DFT (PBEsol) predicts that strontium manganese phosphide (SrMnP2) (space group P4/nmm, no. 129) (remark: not the ground state) has a computed band-gap energy of 0.00 eV.
DFT-LDA gives lead titanium sulfide (Pb3Ti2S7) (space group I4/mmm, no. 139) (using the Pb3Zr2S7 cell parameters) a computed band-gap energy of 0.00 eV.
PET-OMat-S (machine-learned potential) predicts that ferroelectric lithium tantalate has a volume per atom of 10.8 Å3/atom. When LiTaO3 (R3c) is measured, the volume is 10.57 Å³/atom (293 K, diffraction).
SevenNet-0 (machine-learned potential) gives W2Ni2CS (space group Pmn21, no. 31) a volume per atom of 11.8 Å3/atom.
DFT (PBEsol) predicts that zirconium vanadium ruthenium silicide (Zr2VRu3Si3) (space group Amm2, no. 38) (uniaxial strain ε = -1.5% along [100]) has a longest Zr–X distance (X = first-shell neighbor) of 2.985 Å and an average lateral strain of 0.525 %.
MACE-MPA-0 (machine-learned potential) gives intermetallic CoAgCu (space group P3m1, no. 156) (-3% equibiaxial strain in (0001)) a strain energy of 25.82 meV atom⁻¹ and a direction-averaged in-plane stress σip (positive for tension) of -10.80 GPa.
DFT (PBE) gives NbNO (space group I41md, no. 109) (under uniaxial strain of +2% in the [110] direction, other dimensions fixed) a strain energy of 4.982 meV atom⁻¹ and a uniaxial stress σ (positive in tension) of 6.153 GPa.
DFT (PBE) gives Al2AsSb (space group R3m, no. 160) an effective mass of electrons of 0.10 m_e.
DFT (PBE) predicts that Cd2BiCl (space group R-3m) has a DOS within ~0.2 eV of EF of 0.327 states/eV per atom and a mean magnitude of the group velocity on the Fermi surface of 6.872 10⁵ m/s.
DFT-LDA gives B2NP (space group R3m, no. 160) a K0 of 229 GPa.
PET-OMAD-S (machine-learned potential) gives K2TiAs2 (space group Ibam) a heat of formation of -0.62 eV atom⁻¹.
DFT-LDA predicts that intermetallic Re2Al (space group I4/mmm, no. 139) has a computed band-gap energy of 0.00 eV.
DFT (PBEsol) predicts that indium gallium nitride (In2GaN3) (space group Imm2, no. 44) has a unit cell dimension a of 3.394 Å, a unit-cell parameter b of 10.24 Å, a c of 4.839 Å, a density of 6.744 g/cm3 and an average nearest-neighbor distance of 2.019 Å.
DFT (PBEsol) predicts that a sheet of NiO has a magnetic moment per atom of 0.51 Bohr magnetons per atom.
EAM (force field) predicts that purple plague (AuAl2) (uniaxial strain ε = +0.75% along [001]) has a softest optical mode frequency at q = 0 (negative if unstable) of 166.1 1/cm.
DFT (PBEsol) predicts that a sheet of In2SeS (+4% in-plane uniaxial strain perpendicular to the shortest lattice vector) has an EA of 4.61 eV.
rSCAN predicts that B2 TaRu (space group Pm-3m) has a DOS within ~0.2 eV of EF of 1.457 states/eV per atom and a mean magnitude of the group velocity on the Fermi surface of 3.358 10⁵ m/s.
MACE-MPA-0 (machine-learned potential) gives vanadium aluminum oxide (VAlO3) (space group Pnma, no. 62) (remark: doubtful: it relaxed to a cell whose proportions differ from the given one's by over 8%) a volume per atom of 9.2 Å3/atom.
PBE+D3 predicts that intermetallic Mg3Li2Au (space group P-3m1, no. 164) has a DOS within ~0.2 eV of EF of 0.338 states/eV per atom.
SevenNet-l3i5 (machine-learned potential) predicts that cadmium mercury fluoride (Cd2HgF6) (space group P-3m1, no. 164) has an isotropic shear modulus μ (Hill approximation) of 22.55 GPa, a Young's modulus E in the Hill approximation of 62.56 GPa, a C11 of 122.0 GPa, a C12 of 74.33 GPa, a C13 of 81.89 GPa and a C33 of 111.0 GPa.
MACE-MPA-0+D3(BJ) (machine-learned potential) gives phenacite-type germanium nitride (+1% equibiaxial strain in (0001)) a volume per atom of 12.6 Å3/atom.
DFT (PBE) predicts that scandium arsenide (space group P63/mmc, no. 194) (initially wurtzite) (remark: doubtful: it includes the strain energy of another functional's geometry) has an energy relative to the rock-salt phase of 208.7 meV atom⁻¹.
GFN1-xTB (tight binding) predicts that a sheet of Zr2Se3S (isotropic in-plane strain of +3%) has a strain energy of 14.51 meV atom⁻¹ and a mean in-plane 2D stress (positive = tensile) of 1.711 N/m.
revTPSS gives tantalum niobium nitride (TaNb2N3) (space group P-6m2, no. 187) (+3% equibiaxial strain in (0001)) a DOS within ~0.2 eV of EF of 0.112 states/eV per atom, a strain energy of 43.52 meV atom⁻¹ and a direction-averaged in-plane stress σip (positive for tension) of 20.24 GPa.